Volume: theory against experiment

C6H9N15O4 (P-1). Calculations give 9.18 Å³/atom with r2SCAN+rVV10. Measurements give 9.53 Å³/atom (102 K, diffraction).

BaDyFe2O5 (Pmma). Calculations give 13.45 Å³/atom with PBE+U and 13.01 Å³/atom with r2SCAN+U. Measurements give 12.99 Å³/atom (diffraction).

Pr3RuCl3 (Pnma). Calculations give 25.37 Å³/atom with r2SCAN+rVV10. In the lab it is 25.76 Å³/atom (293 K, diffraction).

K2CuF4 (Cmce). Calculations give 16.49 Å³/atom with PBE, 15.44 Å³/atom with r²SCAN and 15.14 Å³/atom with r2SCAN+U+rVV10. Measurements give 15.85 Å³/atom (diffraction).

C7H8O3 (P-1). Calculations give 8.61 Å³/atom with r2SCAN+rVV10. In the lab it is 9.56 Å³/atom (293 K, diffraction).

TiO2-OI. Calculations give 9.5 Å³/atom with r2SCANh, 9.59 Å³/atom with r²SCAN and 9.5 Å³/atom with HSE06. Measurements give 10.72 Å³/atom (diffraction).

CeB2C (R-3m). Calculations give 11.91 Å³/atom with r²SCAN, 11.82 Å³/atom with r2SCAN+rVV10 and 11.86 Å³/atom with PBE. Experiment gives 11.85 Å³/atom (diffraction).

C4H3CuI2N2 (P21/c). Calculations give 15.55 Å³/atom with r2SCAN+rVV10. Measurements give 16.12 Å³/atom (293 K, diffraction).